Computed values

Calculations on ThFe4Al8 in I4/mmm with PET-OMat-S (machine-learned potential) (remark: without LO-TO splitting) yield a top optical phonon of 349 cm-1.

Calculations on silver phosphide (AgP2) in P2_1/c with rSCAN yield a calculated band gap of 0.82 eV.

Calculations on TiSiC2 in P3m1 with r2SCAN meta-GGA (remark: doubtful) yield a mean electron mass of 0.92 m_e.

Calculations on a sheet of ZrSnSe3Te (-1.5% in-plane biaxial strain) with PBE+SOC yield a density of states within about 0.2 eV of the Fermi level of 0.178 states/eV per atom.

Calculations on tantalum carbide (TaC) in R3m with rev-vdW-DF2 yield a volume of 12.9 Å³/atom. Measurements on TaC (Fm-3m) find a volume of 11.04 Å³/atom (diffraction).

Calculations on B6N5P in Cm with DFT (PBE) yield a shortest distance from P to its first shell of neighbours of 1.798 Å and a longest distance from P to its first shell of neighbours of 1.852 Å.

Calculations on antiperovskite Fe3GaN (opposite spins on successive (111) layers) with revPBE (remark: doubtful: the average over energy may be far from the value at the Fermi level itself, and can even change the other way) yield a density of states within about 0.4 eV of the Fermi level of 0.973 states/eV per atom.

With RPBE, we obtain for ZrAl in R-3m (on the lattice of TiAl) a calculated band gap of 0.00 eV. In the lab, unstrained ZrAl (Cmcm) shows a band gap of 0 eV (metallic, no gap).

With DFT (PBE), we obtain for InAlPSb in Pmm2 an energy of formation of -0.23 eV/atom.

With GFN1-xTB (tight binding), we obtain for a sheet of ordered W0.5Mo0.5Se2 (uniaxially strained in-plane by +2.4%, normal to a shortest lattice vector) an energy relative to the unstrained cell of 4.843 meV/atom and a uniaxial stress, positive in tension of 1.966 N/m.

With DFT (PBE), we obtain for BaSrZrTiO6 in Pmm2 a calculated band gap of 2.40 eV.

Calculations on ordered Sn0.5Ge0.5 in P-6m2 ((11-20) in-plane biaxial strain of +1%) with DFT (PBEsol) yield a density of states within about 0.2 eV of the Fermi level of 0.058 states/eV per atom, an energy relative to the unstrained cell of 1.810 meV/atom and a mean in-plane stress, positive in tension of 1.100 GPa.

Calculations on Ni in Fm-3m (no spin) with DFT (PBEsol) (remark: doubtful) yield a density of states within about 0.4 eV of the Fermi level of 2.110 states/eV per atom.

Calculations on Ti in P6/mmm with DFT (PBEsol) yield a bulk modulus of 120 GPa. In experiments on it, the bulk modulus is 111 GPa (polycrystal, resonant ultrasound).

With HSE06 hybrid DFT, we obtain for CdS in P63mc (on the lattice of CdSe) a calculated band gap of 1.92 eV. Measurements on unstrained CdS (P63mc) find a band gap of 2.4 eV (295 K).

With PET-OMat-S (machine-learned potential), we obtain for lithium chromium telluride (LiCrTe2) in P-3m1 an elastic constant C44 of 40.28 GPa, a Poisson's ratio (Hill average) of 0.180, a longitudinal speed of sound in a polycrystal of 3.982 km/s, a transverse speed of sound in a polycrystal of 2.487 km/s and an elastic Debye temperature of 285.5 K.

Calculations on ordered ZnSe0.5Te0.5 in P-6m2 with HSEsol yield a calculated band gap of 0.00 eV. In experiments on ZnSe0.5Te0.5 (alloy, F-43m), the band gap is 2.12 eV.

Calculations on AuCuAl2O4 in P-6m2 with SevenNet-l3i5 (machine-learned potential) yield a volume of 10.9 Å³/atom.

Calculations on BaSnCO in P3m1 with DFT (PBE) yield a volume of 22.0 Å³/atom.

Calculations on tungsten titanium oxide (WTiO4) in Cmmm with CHGNet 0.3.0 (machine-learned potential) (remark: doubtful: it relaxed to a cell whose proportions differ from the given one's by over 8%) yield a lowest optical phonon at the zone centre (negative if imaginary) of -186.6 cm⁻¹.

Calculations on Sc2YAlAs4 in Pmmm (at 5 GPa) with r2SCAN meta-GGA yield a density of states within about 0.2 eV of the Fermi level of 0.087 states/eV per atom.

With r2SCAN meta-GGA, we obtain for lead aluminum zirconium oxide (PbAl2ZrO6) in I-42m a density of 7.196 g/cm³, a mean distance to the nearest neighbour of 1.995 Å, a lattice constant a of 5.229 Å, a lattice constant c of 7.567 Å and a mean distance from the Zr site to its 4 nearest neighbours of 2.131 Å.

With DFT (PBEsol), we obtain for barium zirconium titanium oxide (Ba2ZrTiO6) in P4/mmm ((100) in-plane biaxial strain of +0.5%) a calculated band gap of 1.78 eV. When unstrained Ba2ZrTiO6 (alloy, Pm-3m) is measured, the band gap is 3.3 eV (diffuse reflectance).

Calculations on barium strontium titanium oxide (BaSrTi2O6) in Pmm2 (uniaxial strain ε = +1.6% along [001]) with SCAN (remark: doubtful) yield a hole mass (harmonic mean over directions) of 1.231 m_e.